First-principles data

orthorhombic MnFeGe [Pnma, No. 62] by DFT (PBEsol) -> lattice constant a 6.376 Å, lattice constant b 3.182 Å, lattice constant c 7.495 Å, density 8.013 g/cm³, mean distance to the nearest neighbour 2.403 Å, shortest distance between two atoms 2.353 Å
hexagonal Mo₃VS₆Se₂ [P6̄m2, No. 187], point defect Bi_Mo (site 2 of 2), 1-in-9 replacement by r2SCAN+rVV10 -> lattice constant a 3.275 Å, lattice constant c 24.93 Å, mean distance from the doped site to its 6 nearest neighbours 2.700 Å, change in volume per atom 3.667 %
alpha-diplatinum silicide, point defect Re_Si, 1-in-8 replacement by DFT (PBEsol) -> lattice constant a 3.915 Å, lattice constant c 6.118 Å, mean distance from the doped site to its 8 nearest neighbours 2.581 Å, change in volume per atom 2.202 %
BaIr2Ga9 [P6/mmm], Ru substituting for Ir, 1 in 4 by r2SCAN meta-GGA -> lattice constant a 8.162 Å, lattice constant c 3.979 Å, mean distance from the doped site to its 3 nearest neighbours 2.344 Å, change in volume per atom -0.403 %
In3AlN2As2 [Cm], Sn substituting for In (next to 1 N), 1 in 12 by r2SCAN meta-GGA -> lattice constant a 14.29 Å, lattice constant b 3.724 Å, lattice constant c 6.676 Å, mean distance from the doped site to its nearest neighbour 2.107 Å, change in volume per atom 0.422 %
tetragonal NbCoAl₅ [P4/mmm, No. 123] by r2SCAN meta-GGA -> lattice constant a 4.042 Å, lattice constant c 6.507 Å
triclinic ordered Si₀.₅Sn₀.₅ [P1, No. 1], point defect Sb_Sn (next to 2 Si and 2 Sn), 1-in-16 replacement by r2SCAN meta-GGA -> lattice constant a 4.273 Å, lattice constant b 7.308 Å, lattice constant c 7.383 Å, mean distance from the doped site to its 4 nearest neighbours 2.695 Å, change in volume per atom 0.125 %
TaIrSi [Pnma], Ag substituting for Ta, 1 in 8 by r2SCAN meta-GGA -> lattice constant a 6.392 Å, lattice constant b 3.821 Å, lattice constant c 7.256 Å, mean distance from the doped site to its 15 nearest neighbours 2.972 Å, change in volume per atom 0.679 %
WSTe [F-43m], Cl substituting for S, 1 in 16 by r2SCAN meta-GGA (remark: doubtful: the cells may differ in a second way, such as a distortion that only some of them made, so their differences needn't come from the stated change) -> lattice constant a 10.28 Å, change in volume per atom -0.226 %
hexagonal thallium(I) orthoborate (Tl₃BO₃) [P6₃/m, No. 176] by r2SCAN meta-GGA -> lattice constant a 9.320 Å, lattice constant c 3.731 Å [observed: a = 9.275, c = 3.775 Å (diffraction)]
cubic ZrCo₄Au [F4̄3m, No. 216], point defect Ir_Co, 1-in-16 replacement by r2SCAN meta-GGA -> lattice constant a 6.894 Å, mean distance from the doped site to its 6 nearest neighbours 2.519 Å, change in volume per atom 1.506 %
cubic NbFeIrAl [F4̄3m, No. 216] by r2SCAN meta-GGA -> lattice constant a 6.108 Å, density 10.72 g/cm³, mean distance to the nearest neighbour 2.645 Å, shortest distance between two atoms 2.645 Å
monoclinic Ge₃Se₄ [C2/m, No. 12] by DFT (PBEsol) -> lattice constant a 14.42 Å, lattice constant b 3.712 Å, lattice constant c 6.515 Å, density 5.671 g/cm³, mean distance to the nearest neighbour 2.633 Å, β of the conventional cell 116.3 °
triclinic Sr₂ZnGeN [P1̄, No. 2] by r2SCAN meta-GGA -> lattice constant a 3.804 Å, lattice constant b 7.164 Å, lattice constant c 9.031 Å
Ba4Sc3O10 [I4/mmm], Sr substituting for Ba (12-fold site), 1 in 8 by r2SCAN meta-GGA -> lattice constant a 4.161 Å, lattice constant c 29.95 Å, mean distance from the doped site to its 12 nearest neighbours 2.913 Å, change in volume per atom -0.777 %
hexagonal GdNiP [P6₃/mmc, No. 194], point defect Se_P, 1-in-12 replacement by DFT (PBEsol) -> lattice constant a 3.891 Å, lattice constant c 15.40 Å, mean distance from the doped site to its 3 nearest neighbours 2.327 Å, change in volume per atom 0.558 %
tetragonal ScAuIn₅ [P4/mmm, No. 123] by r2SCAN meta-GGA -> lattice constant a 4.724 Å, lattice constant c 7.347 Å
Co7Ni2 [P-31m] by r2SCAN meta-GGA -> lattice constant a 4.276 Å, lattice constant c 6.067 Å
hexagonal Sc₃RhAl₃Si₂ [P6̄2m, No. 189] by r2SCAN meta-GGA -> lattice constant a 6.592 Å, lattice constant c 4.057 Å
alpha-zinc orthovanadate, point defect Re_V, 1-in-4 replacement by r2SCAN meta-GGA -> lattice constant a 6.077 Å, lattice constant b 11.64 Å, lattice constant c 8.290 Å, mean distance from the doped site to its 4 nearest neighbours 1.845 Å, change in volume per atom 1.837 %
orthorhombic Ba₂Au₃Si [Pmm2, No. 25], point defect Zn_Au (next to 2 Si), 1-in-12 replacement by r2SCAN meta-GGA -> lattice constant a 4.591 Å, lattice constant b 4.543 Å, lattice constant c 8.012 Å, mean distance from the doped site to its 2 nearest neighbours 2.446 Å, change in volume per atom -0.158 %
monoclinic MgCu₂SiSTe₃ [Cm, No. 8], point defect Bi_Te (site 1 of 2), 1-in-12 replacement by r2SCAN meta-GGA -> lattice constant a 8.457 Å, lattice constant b 8.421 Å, lattice constant c 7.015 Å, mean distance from the doped site to its 4 nearest neighbours 2.710 Å, change in volume per atom 0.528 %
cubic Ta₂CrFe [Fm3̄m, No. 225] by DFT (PBEsol) -> lattice constant a 6.070 Å
orthorhombic Ru₅Si₃ [Pbam, No. 55], point defect Co_Ru (next to 7 Ru and 6 Si), 1-in-20 replacement by r2SCAN meta-GGA -> lattice constant a 5.266 Å, lattice constant b 9.778 Å, lattice constant c 3.977 Å, mean distance from the doped site to its 13 nearest neighbours 2.643 Å, change in volume per atom -0.462 %